Computed values

PBEsol predicts that hexagonal NiTe (P6₃/mmc, No. 194) (on the lattice of PdTe) (remark: doubtful) has a density of states within about 0.2 eV of the Fermi energy of 0.702 states/eV per atom and an intraband plasma energy for polarisation parallel to the basal plane of 5.001 eV.
PBEsol predicts that tetragonal ScCuAs₂ (P4/nmm, No. 129) has a density of 6.538 g cm⁻³, an average nearest-neighbor distance of 2.602 Å, an a-axis lattice constant of 3.765 Å, a cell length c of 9.259 Å and an average distance from the Sc site to its 12 nearest neighbors of 2.922 Å.
non-SCC DFTB (tight binding) gives alpha-quartz SiO₂ (+1.2% uniaxial strain along [0001]) a V/N of 12 Å³/atom. Experiment gives unstrained SiO2 (P3121) a volume of 12.62 Å³/atom (diffraction).
PBEsol predicts that tetragonal ordered Hf₀.₇₅Ti₀.₂₅H₂ (I4/mmm, No. 139) has a density of 10.07 g cm⁻³, an average nearest-neighbor distance of 1.962 Å, an a-axis lattice constant of 4.795 Å, a cell length c of 8.484 Å, an avg. distance from Ti to its 8 NNs of 1.943 Å and an avg. distance from Hf to its 8 NNs of 2.019 Å.
PBE gives dolomite (CaMgC₂O₆) (at 8 GPa) a V/N of 10 Å³/atom. In the lab, CaMgC2O6 (R-3) at ambient pressure shows a volume of 10.72 Å³/atom (diffraction).
PET-OMAD-S (machine-learned potential) predicts that ScAg2Al (Fm-3m) has a Hill shear modulus of 29.19 GPa, a Young's modulus (Voigt–Reuss–Hill average) of 79.60 GPa, an elastic stiffness constant C11 of 112.9 GPa, an elastic stiffness constant C12 of 89.22 GPa, an elastic stiffness constant C44 of 52.50 GPa and a Hill-averaged Poisson ratio of 0.363.
r2SCAN predicts that zinc-blende GaAs (at 6 GPa) has a V/N of 21 Å³/atom. Experimentally, GaAs (F-43m) at ambient pressure has a volume of 22.59 Å³/atom (diffraction).
PBEsol predicts that tetragonal YC2 (I4/mmm) (-3% uniaxial strain along [001], other dimensions held) has an average nearest-neighbor distance of 1.639 Å, a shortest C nearest-neighbour distance of 1.290 Å and a first-shell C bond distance (max.) of 1.290 Å.
PET-OMAD-S (machine-learned potential) gives tetragonal In₂AlP₂As (I4̄m2, No. 119) an elastic stiffness constant C44 of 39.92 GPa, a Hill-averaged Poisson ratio of 0.300, a H_V (empirical estimate) of 4.623 GPa, a longitudinal sound speed in the polycrystalline material of 4.906 km/s, an isotropic aggregate V_S of 2.622 km/s and a Debye temperature derived from elastic moduli of 300.4 K.
PBE gives Na3As-type Li₃P (+0.5% biaxial strain in the (11-20) plane) a hole effective mass (harmonic mean over directions) of 0.642 m_0, an energy relative to the unstrained structure of 0.224 meV per atom and an avg. in-plane stress (+ = tension) of 0.491 GPa.
r2SCAN predicts that rhombohedral InP₃ (R3̄m, No. 166) has a formation enthalpy of -0.1 eV/atom.
r2SCAN gives tetragonal VGeSi (I4mm, No. 107) (on the lattice of WGeSi) an ab-plane electron-phonon resistivity at 300 K of 14.19 μΩ cm, a c-axis electron-phonon resistivity at 300 K of 17.98 μΩ cm, an electron-phonon mass enhancement parameter λ of 0.288 and an electron mean free path (EMFP) at 300 K of 8.412 nm.